We ran WC on the (11-20) face of ordered Cs0.25K0.75Cl in R-3m (d_slab = 11.6 Å) and found that its valence band maximum below the vacuum level is 5.37 eV.
When the (100) face of ordered Hf0.5Ti0.5GeSi in C2 (d_slab = 8.7 Å) is calculated with PBEsol, the work function φ is 4.17 eV.
When Ti2ZrNbO8 in C222 is calculated with SevenNet-l3i5 (machine-learned potential), the ΔHf is -2.94 eV atom⁻¹.
We ran PBEsol on a neutral native niobium interstitial (Nb_i) in NbW2MoSe8 in Pmm2 (24-atom cell, chemical potentials of the pure elements) (remark: doubtful: it includes the strain energy of another functional's geometry) and found that its formation energy is 3.16 eV.
We ran PBEsol on the (11-20) face of TaMoN2 in P3m1 (d_slab = 7.7 Å) and found that its surface energy σ is 1.40 J m⁻².
We ran LDA on AuInSn2 in P-6m2 and found that its density of states within about 0.4 eV of the Fermi energy is 0.455 states/eV per atom.
When a neutral aluminum antisite on the scandium site (AlSc) (next to 4 Al and 8 Pd) in Sc2Pd3Al3 in P-4m2 (32-atom cell, chemical potentials of the pure elements) is calculated with PET-MAD-S 1.6 (machine-learned potential), the formation energy is 0.38 eV.
When a neutral zirconium antisite on the lead site (ZrPb) (site 1 of 2) in Pb3ZrTi2O9 in Pmm2 (30-atom cell, chemical potentials of the pure elements) is calculated with r2SCAN, the formation energy is -2.45 eV.
When S substituting for Cl in a sheet of VOCl (12.5% S) is calculated with PBEsol, the work function φ is 5.22 eV.
When the (010) face of ordered Sc0.5Al0.5N in Cm (d_slab = 15.4 Å) is calculated with PBEsol, the valence band maximum below the vacuum level is 3.97 eV.
When the (110) surface of MnCo3 in Pmmm (6.1 Å film) is calculated with vdW-DF, the work function φ is 4.52 eV.
We ran r2SCAN on CsCl-type RuAl and found that its cell parameter a is 2.983 angstrom. Experiment gives RuAl (Pm-3m) a = 2.992 Å (quoted from Fleischer et al.).